szomolnokite (FeSO4·H2O) (C2/c) / r2SCAN+U / bulk modulus: 52 GPa [experiment: bulk modulus = 45.2 GPa (high-pressure XRD)]
Ni2SnTi2 (P4/mbm) / DFT-r2SCAN / bulk modulus: 157 GPa
HNaO (I4_1md) / DFT-r2SCAN / bulk modulus: 45 GPa
Be2(BO3)F (R32) / DFT-r2SCAN / bulk modulus: 132 GPa
elpasolite-type AlF6NaRb2 / DFT-r2SCAN / bulk modulus: 50 GPa
Ag2Ir4Li3Tc3 (P-6m2) / DFT-r2SCAN / bulk modulus: 140 GPa
Co4Ge2Hf (P4_2/mnm) / DFT-PBE / bulk modulus: 181 GPa
Al3Mo2Ti7 (I4/mmm) / DFT-r2SCAN / bulk modulus: 139 GPa
ReTc3 (P6_3/mmc) / DFT-r2SCAN / bulk modulus: 336 GPa
C2CsN3 (R3) / DFT-r2SCAN / bulk modulus: 51 GPa
Os2VAl (P4/mmm) / DFT-r2SCAN / bulk modulus: 285 GPa
marcasite-type As2Ru (Pnnm) / DFT-PBE / bulk modulus: 150 GPa
elpasolite Cs2CuF6K / r2SCAN+rVV10 / bulk modulus: 45 GPa
double perovskite MnNiO6Pr2 / DFT-r2SCAN / bulk modulus: 174 GPa
GdN4NbV (Amm2) / DFT-r2SCAN / bulk modulus: 205 GPa
O2V(M2) (C2/m) / r2SCAN+U / bulk modulus: 218 GPa [experiment: VO2 (C2/m): bulk modulus = 129.1 GPa (nanostructure, X-ray diffraction in a diamond anvil cell)]
CrMo2Si6 (I4/mmm) / DFT-r2SCAN / bulk modulus: 217 GPa
Gd2Ru6Zn11 (R-3m) / DFT-r2SCAN / bulk modulus: 108 GPa
BiPd5 (Cmme) / DFT-r2SCAN / bulk modulus: 153 GPa
CsCuUTe3 (Cmcm) / r2SCAN+rVV10 / bulk modulus: 26 GPa
B3P5W (P6_3mc) / DFT-r2SCAN / bulk modulus: 164 GPa
Li3Ba3Pb2Bi (P-6m2), no spin / DFT-r2SCAN / bulk modulus: 26 GPa
CaO5TiZr (Pmn2_1) / DFT-r2SCAN / bulk modulus: 38 GPa
Ga3IrSe3 (R3m) / r2SCAN+rVV10 / bulk modulus: 90 GPa